First-principles data

| Crystal | Symmetry | System | experiment | Theory | Result |
|---|---|---|---|---|---|
| Ga2 Ge1 N4 Zn1 | Pm | - | Ga2 Ge1 N4 Zn1 (alloy, P63mc): band gap 3.02 eV | hybrid DFT (HSE06) | calculated band gap 2.28 eV |
| Ag1 Au2 In1 | P4/mmm | - | - | DFT (r2SCAN) | density 13.60 g/cm³; mean distance to the nearest neighbour 2.860 Å; lattice constant a 3.616 Å; lattice constant c 5.758 Å; mean distance from the In site to its 12 nearest neighbours 3.045 Å |
| Ga1 N4 P1 Zn2 | I-4 | (001) plane strained biaxially by +3% | - | optPBE-vdW | volume 11.3 Å³ per atom |
| Cu1 Pd3 | I4/mmm | - | - | DFT (LDA) | mean Fermi velocity 2.461 10⁵ m/s |